Calculated properties

K2Y2S3O (space group Pm) / MS2 / calculated minimum direct band gap: 2.724 eV
SiGe (space group R$\bar{3}$m, rhombohedral), +1% uniaxial strain parallel to [0001] / GFN1-xTB (tight binding) / volume per atom: 23.3 Å³/atom
NaCdFeF6 (space group P321) / PBE+U / magnetic moment: 0.56 μB per atom
Sc$_{2}$AgAu (space group Fm$\bar{3}$m, cubic) / optB88-vdW / bulk elastic modulus: 99 GPa
ZnMgO$_{2}$ (space group R$\bar{3}$m, rhombohedral), -2% uniaxial strain parallel to [0001] / r2SCAN (remark: without LO-TO splitting) / top zone-centre optical mode: 639 1/cm
zinc-blende GaN (space group F-43m), +1.5% uniaxial strain along [111] / GFN1-xTB (tight binding) / strain energy E$_{s}$: 1.507 meV/atom / uniaxial stress (tension positive): 2.478 GPa
TiHfPbSrO$_{6}$ (space group Pmmm, orthorhombic), ε$_{biax}$ = +1.5% in the (001) plane / PET-OMAD-S+D3(BJ) (machine-learned potential) / strain energy E$_{s}$: 5.796 meV/atom / ⟨σ$_{∥}$⟩ (tension positive): 4.755 GPa
AgCuIn (space group Cm), +1% biaxial strain in the (001) plane / r2SCAN / volume per atom: 16.9 Å³/atom
B2Al2P3As (space group Amm2) / PBEsol / volume per atom: 16.3 Å³/atom
Ti$_{3}$P$_{2}$S$_{3}$ (space group P$\bar{6}$2m, hexagonal) / PET-OMAD-S (machine-learned potential) / volume per atom: 16.2 Å³/atom
MgEu4Pt (space group F-43m) / PBE+U / volume per atom: 34.7 Å³/atom
Zr$_{4}$TiO$_{10}$ (space group I4/mmm, tetragonal) / MACE-MPA-0 (machine-learned potential) / volume per atom: 11.1 Å³/atom
MoW$_{2}$O$_{9}$ (space group Cmmm, orthorhombic), ε$_{biax}$ = -1.5% in the (010) plane / LDA / strain energy E$_{s}$: 11.30 meV/atom / ⟨σ$_{∥}$⟩ (tension positive): -8.399 GPa
Nb$_{3}$Ta$_{3}$Br$_{16}$ (space group Cm, monoclinic) / SevenNet-l3i5+D3(BJ) (machine-learned potential) / bulk elastic modulus: 30 GPa
NbTa$_{4}$C$_{5}$ (space group I4/mmm, tetragonal), shear strain of +3.6% between the [001] and [110] directions / PET-OMat-S (machine-learned potential) / strain energy E$_{s}$: 6.210 meV/atom / shear stress τ: 5.025 GPa
KCsTeCl$_{6}$ (space group F$\bar{4}$3m, cubic), ε$_{biax}$ = +3% in the (111) plane / HSE06 / calculated minimum direct band gap: 3.653 eV
CdI2-type PtSe$_{2}$, ε$_{biax}$ = +3% in the (0001) plane / PBE+D3(BJ) / strain along the (0001) plane normal: -3.812 %
AlTi$_{3}$C (space group Pm$\bar{3}$m, cubic) / r²SCAN+SOC (remark: doubtful: it includes the strain energy of another functional's geometry) / heat of formation: -0.68 eV per atom
Ti$_{2}$Ta$_{3}$C$_{5}$ (space group C2/m, monoclinic) / MS2 (remark: doubtful: it includes the strain energy of another functional's geometry) / heat of formation: -0.77 eV per atom
Nb2WMo3 (space group Cmm2), -3% biaxial strain in the (001) plane / SevenNet-l3i5 (machine-learned potential) / strain energy E$_{s}$: 24.77 meV/atom / ⟨σ$_{∥}$⟩ (tension positive): -8.908 GPa
GeZrO$_{4}$ (space group Pc, monoclinic) / RPBE (remark: doubtful) / hole effective mass (harmonic mean over directions): 3.488 m0
Zn$_{6}$HfSrGe$_{3}$ (space group P$\bar{6}$, hexagonal), (0001)-plane biaxial strain: +1.6%, cell clamped out of plane / PBEsol / average nearest-neighbor distance: 2.640 Å / d$_{min}$(Zn–first shell): 2.545 Å / longest Zn bond length in the first coordination shell: 3.001 Å
FeZr$_{2}$Se$_{2}$S$_{2}$ (space group Cm, monoclinic) / SevenNet-l3i5+D3(BJ) (machine-learned potential) / bulk elastic modulus: 66 GPa
1T-TaS$_{2}$ / LDA / volume per atom: 17.9 Å³/atom; vs expt.: TaS2 (Fmm2): volume 35.06 Å³/atom (diffraction)
Ca2ScNbO6 (space group P4/mmm) / vdW-DF-cx / calculated minimum direct band gap: 1.376 eV
AlB$_{2}$As$_{3}$ (space group P$\bar{3}$m1, trigonal), under 1.5 GPa / PBE+D3(BJ) / volume per atom: 15.8 Å³/atom
thortveitite-type Mg2As2O7 (space group C2/m) / CHGNet 0.3.0 (machine-learned potential) / volume per atom: 12.3 Å³/atom; vs expt.: volume 11.77 Å³/atom (diffraction)
Al$_{5}$LiS$_{8}$ (space group F$\bar{4}$3m, cubic) / AM05 / shear modulus (VRH average): 39.31 GPa / VRH Young's modulus: 100.9 GPa / C11: 107.5 GPa / C12: 62.41 GPa / C44: 57.05 GPa
Co$_{3}$Rh (space group P$\bar{6}$m2, hexagonal), under 20 GPa / PBEsol / volume strain ε$_{V}$: -6.685 %
SiSn (space group R-3m) / PBE / frequency of the lowest Γ-point optical mode (negative values denote imaginary frequencies): 52.87 1/cm
NbTaLiNaO$_{6}$ (space group R3, rhombohedral), +1.2% uniaxial strain parallel to [0001] / PBE (remark: doubtful) / hole effective mass (harmonic mean over directions): 3.640 m0
Cu$_{2}$InAl (space group P2/m, monoclinic) / PBE / heat of formation: 0.10 eV per atom